1. LiIr (space group P-6m2, No. 187): DFT (PBEsol) atomic volume 13.2 A^3/atom; vs observed: volume = 13.36 Å³/atom (diffraction)